1T-HfS2 in P-3m1, sheet, 2 layers | PBE+D3(BJ) | electron effective mass 0.43 m_0
tetragonal ThBiSe in P4/nmm, No. 129 | DFT (r2SCAN) | electronic DOS in a window of about ±0.2 eV centered on the Fermi energy 0.418 states/eV per atom
tetragonal scheelite BVO in I41/a, No. 88, (001) slab, 5.8 Å slab | DFT (PBEsol) | average distance from each atom to its closest neighbor 1.810 Å | slab thickness between the outermost nuclei 4.564 Å | minimum interatomic distance 1.652 Å
In2Al3PAs4 in Imm2 | DFT (PBEsol) | E_form -0.34 eV/atom
molybdenum disulphide, Fe atom occupying a Mo lattice site in a sheet, Fe doping level: 25% | rSCAN | EA 5.34 eV
rhombohedral SnZnSe2 in R3m, No. 160 | SevenNet-l3i5+D3(BJ) (machine-learned potential) (remark: without LO-TO splitting) | highest-frequency Γ mode without LO–TO splitting 235 cm^-1
monoclinic In2GaAlN4 in Cm, No. 8 | DFT (PBEsol) | lattice constant a 12.37 Å | lattice constant b 3.331 Å | unit-cell parameter c 5.768 Å | crystallographic density D_x 6.038 g/cm³ | average distance from each atom to its closest neighbor 1.965 Å | lattice angle β of the conventional cell 117.8 deg
rhombohedral GeSb2Se2Te2 in R3m, No. 160, atomically thin sheet, 2 ML | rev-vdW-DF2 | average distance from each atom to its closest neighbor 2.872 Å | geometric thickness (center to center of the outermost atoms) 24.12 Å | average layer spacing d_avg 13.41 Å
monoclinic ordered TiGe0.5Si1.5 in P2/c, No. 13 | rev-vdW-DF2 (remark: doubtful: it includes the strain energy of another functional's geometry) | E_form -0.47 eV/atom
FeB-type YNi, (001) slab, 8.1 Å slab | DFT (PBEsol) (remark: doubtful: the k-mesh, or the interpolation on it, may be too coarse) | electronic DOS in a window of about ±0.2 eV centered on the Fermi energy 0.725 states/eV per atom
tetragonal Na3AsSe4 in P-421c, No. 114, (100) slab, 7.4 Å slab | DFT (PBE) | surface formation energy 0.19 J/m^2
TaWO4 in Cmmm, (100) surface, 3.5 Å film | DFT (PBE) | electronic DOS in a window of about ±0.2 eV centered on the Fermi energy 0.636 states/eV per atom
2H-aluminum nitride, (11-20) slab, 4.7 Å slab | DFT (PBEsol) (remark: doubtful: it includes the strain energy of another functional's geometry) | surface formation energy 2.47 J/m^2
tetragonal ordered AuBr0.5Cl0.5 in I41md, No. 109 | DFT (PBE) | direction-averaged hole mass m_h (harmonic mean) 0.680 m_0 | formation energy referenced to the I41/amd phases of AuCl and AuBr -0.143 meV atom⁻¹
zinc-blende InP in F-43m | PET-MAD-S 1.6+D3(BJ) (machine-learned potential) | G_VRH 29.64 GPa | Young's modulus (Voigt–Reuss–Hill average) 77.42 GPa | elastic modulus C11 90.76 GPa | elastic modulus C12 54.38 GPa | elastic modulus C44 41.11 GPa | polycrystalline Poisson's ratio ν (Hill average) 0.306 [lab value: shear modulus 34.3 GPa (isotropic average of measured elastic constants), Young's modulus 86 GPa, C11 101.1 GPa (zincblende, 300 K), C12 57.6 GPa (single crystal, 298 K), C44 46 GPa, Poisson's ratio 0.292 (isotropic average of measured elastic constants)]
H4NBr phase IV, (110) slab, 14.0 Å slab | DFT (r2SCAN) | EA 1.44 eV
orthorhombic Hf2NbN3 in Immm, No. 71, (001) slab, 9.5 Å slab | DFT (PBEsol) | average distance from each atom to its closest neighbor 2.168 Å | slab thickness between the outermost nuclei 7.789 Å | minimum interatomic distance 2.135 Å
hexagonal ordered W0.75Mo0.25Se2 in P-6m2, No. 187, P atom occupying a Se lattice site (site 2 of 4), site fraction 1/32 | DFT (r2SCAN) | calculated largest gap near E_F 0.618 eV | calculated ε(lowest unoccupied) − ε(highest occupied) 0.000 eV
monoclinic CoAgCu in P21/m, No. 11, (010) slab, 6.7 Å slab | DFT (PBE) | net magnetization 0.60 μB per atom
orthorhombic Ba2ScTaO6 in Amm2, No. 38 | RPBE | calculated largest gap near E_F 1.613 eV | calculated ε(lowest unoccupied) − ε(highest occupied) 1.613 eV [lab value: Ba2ScTaO6 (Fm-3m): band gap 4.66 eV (powder, diffuse reflectance)]
monoclinic ordered GaSe0.75S0.25 in Cm, No. 8, atomically thin sheet, 2 ML | revTPSS (remark: doubtful) | EA 3.71 eV
orthorhombic Sn2Si in Imma, No. 74, Al atom occupying a Sn lattice site (next to 4 Sn), site fraction 1/20 | DFT (PBE) (remark: doubtful: it relaxed to a cell whose proportions differ from the given one's by over 8%) | substitutional energy 0.12 eV
In2Te3 in R-3m, sheet, 1 layer | vdW-DF-cx | work function 5.44 eV
6H-cadmium(II) iodide in P3m1, No. 156, atomically thin sheet, 2 ML | DFT (LDA) | EA 4.15 eV
triclinic ordered Sb2Te2.5Se0.5 in P1, No. 1, neutral native Te interstitial, 30-site supercell, all Δμ = 0 relative to the elemental phases | DFT (PBEsol) (remark: doubtful) | formation energy E_f 1.71 eV
monoclinic Co7AuIn4 in P2/m, No. 10, Al atom occupying an In lattice site (next to 1 Au, 10 Co and 3 In), site fraction 1/8 | DFT (PBEsol) | substitutional energy -1.37 eV
Cd2SeTe in P3m1 | HSE06@PBE | calculated lowest direct bandgap 0.828 eV
ordered Mg0.8Zn0.2O, (100)-oriented slab, slab thickness ca. 9 Å, Miller indices {211} referred to the underlying cubic lattice | LAK | EA 4.16 eV
HfZrPt2Se8, atomically thin sheet | DFT (PBE) | ionization potential 5.51 eV
corundum vanadium(III) oxide in R-3c, No. 167, (0001) slab, 9.5 Å slab | SevenNet-l3i5 (machine-learned potential) | surface formation energy 1.34 J/m^2
molybdenum ditelluride, atomically thin sheet | DFT (PBE) | ionization potential 4.17 eV
β-brass (CuZn) in Pm-3m, (110) surface, 12.3 Å film | optB88-vdW | work function 4.45 eV